Computed values

Formula	Symmetry	System	experiment	Method	Remark	Result
NbW	Pm-3m	-	-	DFT (LDA)	-	enthalpy of formation -0.06 eV atom⁻¹
AlB₃N₄	Cm	-	-	PET-OMAD-S (machine-learned potential)	-	incompressibility 300 GPa
BN	Fmm2	under biaxial strain of +0.5% in the (010) plane	unstrained BN (F-43m): volume 5.91 Å³/atom (diffraction)	GFN1-xTB (tight binding)	-	average volume per atom 9.4 Å^3/atom
SnAs	Fm-3m	same cell size and shape as SnTe	-	DFT-PBEsol	-	density of states N(E) averaged over approximately E_F ± 0.2 eV 0.541 states/eV per atom; avg. Fermi velocity v_F 10.48 10⁵ m/s
Zr2RuC	P63/mmc	-	-	DFT-PBEsol	-	elastic stiffness c33 352.8 GPa; elastic stiffness c44 60.89 GPa; ν_VRH 0.311; polycrystalline P-wave velocity 6.075 km/s; polycrystalline shear wave velocity 3.183 km/s; Θ_D (elastic) 428.0 K
PbTe	Fm-3m	same cell size and shape as BaTe	unstrained PbTe (rocksalt, Fm-3m): smallest direct gap 0.32 eV (300 K)	DFT (LDA)	-	calculated lowest direct band-gap energy E_dir 0.901 eV
cubic KTaO₃	-	at 20 GPa	KTaO3 (perovskite, Pm-3m) at ambient pressure: electron mass 0.8 m_e (density-of-states, Seebeck coefficient)	DFT-PBE	-	conduction-band effective mass 0.38 m₀
SrGa₂	P6/mmm	-	-	PBE+rVV10L	-	density of states N(E) averaged over approximately E_F ± 0.2 eV 0.466 states/eV per atom; avg. Fermi velocity v_F 5.204 10⁵ m/s
AgCuIn	F-43m	-	-	revPBE	without LO-TO splitting	highest-frequency Γ mode without LO–TO splitting 169 cm-1
hcp Ti	-	under biaxial strain of -0.8% in the (0001) plane	unstrained Ti (P63/mmc): volume 17.66 Å³/atom (diffraction)	SevenNet-l3i5 (machine-learned potential)	-	average volume per atom 17.3 Å^3/atom
osbornite (TiN)	-	uniaxial strain ∥ [110]: -3.6%, transverse dimensions constant	-	MEAM (force field)	-	E_strain 24.98 meV atom⁻¹; stress along the uniaxial loading direction (positive for tension) -24.43 GPa
Ni3Y2S2	R-3m	on the lattice of Ni3In2S2	-	DFT-PBEsol	-	ab-plane electron-phonon resistivity at 300 K 27.02 μΩ cm; phonon-limited resistivity along the c axis at 300 K 44.62 μΩ cm; electron-phonon coupling constant λ 0.221; mean free path of electrons at 300 K 8.829 nm